Simulation summary

NbSiC2 (space group P63mc) | BEEF-vdW | formation energy 0.1 eV per atom
2H-TaS₂, +3% uniaxial strain along [11-20] | HSE06+D3(BJ) | density of states within about 0.2 eV of the Fermi level 0.589 states/eV per atom | energy relative to the unstrained cell 9.196 meV/atom | uniaxial stress, positive in tension 5.476 GPa
CuAu-type NbIr, -1.6% biaxial strain in the (110) plane | hybrid DFT (HSE06) | density of states within about 0.2 eV of the Fermi level 0.650 states/eV per atom | mean Fermi velocity 7.366 10⁵ m/s | energy relative to the unstrained cell 11.62 meV/atom | mean in-plane stress, positive in tension -7.528 GPa
Ga3PAs2 (space group P3m1) | PBEsol on HSE06 bands with spin–orbit coupling | electron mobility at 300 K (mean over directions) 4168 cm²/(V s) | electron mobility at 300 K (in the basal plane) 4290 cm²/(V s) | electron mobility at 300 K (along c) 3924 cm²/(V s) | electron mobility at 300 K (along the stress) 3924 cm²/(V s) | electron mobility at 300 K (across the stress, on average) 4290 cm²/(V s) | hole mobility at 300 K (mean over directions) 532.1 cm²/(V s)
AlSCl (space group P3m1), +1.5% uniaxial strain along [1-100] | revPBE0 | calculated band gap 5.7 eV
CuSnAs (space group P63mc) | DFT (LDA) | volume 21 Å³ per atom
ScTiFe₄ (space group F-43m) | PBEsol+DMFT | largest lasting moment of a d shell in the paramagnet 0.991 μB | largest instantaneous moment of a d shell 2.045 μB | mass enhancement of the quasiparticles 2.297
Ca₂HfZrSbP₃ (space group Pm), -1% biaxial strain in the (001) plane | PET-MAD-S 1.6 (machine-learned potential) | volume 22 Å³ per atom
rock-salt InP (space group Fm-3m), -1% biaxial strain in the (110) plane | DFT (r2SCAN) (remark: without LO-TO splitting) | highest zone-center phonon 181 cm⁻¹; vs experiment: unstrained InP (zinc blende, F-43m): highest zone-centre phonon 302 cm⁻¹ (confocal micro-Raman)
Zr₄PdPt₃Ge₄ (space group P-43m) | AM05 | electron effective mass 0.93 electron masses
Ta₂SiB (space group P6₃/mmc), on the lattice of Ta2GaB | SCAN | density of states within about 0.2 eV of the Fermi level 0.307 states/eV per atom
HfS₂ (space group C2/m) | GW (G0W0 from r2SCAN) | calculated smallest direct gap 2.100 eV
K₃LuNb₂O₈ (space group P-3m1) | r2SCAN+D3(BJ)-ATM | volume 17 Å³ per atom
β-PbO₂ (space group P4₂/mnm), +1.5% uniaxial strain along [100] | DFT (LDA) (remark: doubtful: the cells may differ in a second way, such as a distortion that only some of them made, so their differences needn't come from the stated change) | energy relative to the unstrained cell -0.582 meV/atom | uniaxial stress, positive in tension 0.709 GPa
ScNbO₄ (space group I4₁/a), on the lattice of YNbO4 | r2SCANh | calculated smallest direct gap 4.790 eV; vs experiment: unstrained ScNbO4 (monoclinic wolframite-type, P2/c): band gap 4.8 eV (powder, UV-vis diffuse reflectance)
HgZn3S3Se (space group R3m) | mBJ | hole mass (harmonic mean over directions) 0.502 m_e
Sr3Al2As3P (space group C2), -2.4% uniaxial strain along [100] | DFT-PBEsol | energy relative to the unstrained cell 3.693 meV/atom | uniaxial stress, positive in tension -1.859 GPa
Al3SbSe2 (space group Immm), at 0.5 GPa | PET-OMat-S (machine-learned potential) | volume 21 Å³ per atom
Li4MgN2 (space group R-3m) | PET-OMat-S (machine-learned potential) (remark: without LO-TO splitting) | highest zone-center phonon 654 cm⁻¹
TiIrZnCu (space group F-43m) | PET-OMAD-S (machine-learned potential) | lowest optical phonon at the zone centre (negative if imaginary) 129.0 cm⁻¹
WRuIr2 (space group I4/mmm) | DFT-PBEsol | formation energy -0.2 eV per atom
VMo₃Cu₄Al₄ (space group I4mm), at 4 GPa | DFT (r2SCAN) (remark: without LO-TO splitting) | highest zone-center phonon 330 cm⁻¹
W₂Rh₃Zn (space group P4/mmm) | MS2 | calculated band gap 0.0 eV
VMoN (space group P4/nmm) | hybrid DFT (HSE06) (remark: without LO-TO splitting) | highest zone-center phonon 652 cm⁻¹
Ga₄AlN₃As₂ (space group Imm2) | DFT (r2SCAN) | formation energy -0.5 eV per atom
WHf₃Te₈ (space group P-6m2) | rVV10 (remark: without LO-TO splitting) | highest zone-center phonon 194 cm⁻¹
ZnYAl₄ (space group P-3m1) | hybrid DFT (HSE06) | density of states within about 0.4 eV of the Fermi level 0.399 states/eV per atom
LiYCl4 (space group C2/m) | HSE06+D3 | calculated band gap 5.2 eV
NbRuRhGa (space group F-43m) | HISS | lowest optical phonon at the zone centre (negative if imaginary) 123.1 cm⁻¹
Ta₆Cd₃Ag (space group Amm2) | PET-OMAD-S (machine-learned potential) | volume 18 Å³ per atom
Sc₂InGaN₄ (space group P2/m) | DFT-PBEsol | bulk modulus 205 GPa
BaRuPb₂O₆ (space group R-3), on the lattice of CaRuPb2O6 | revTPSS | density of states within about 0.2 eV of the Fermi level 0.315 states/eV per atom | spin polarisation near the Fermi level 2.81 % | largest spin moment on one atom 0.992 μB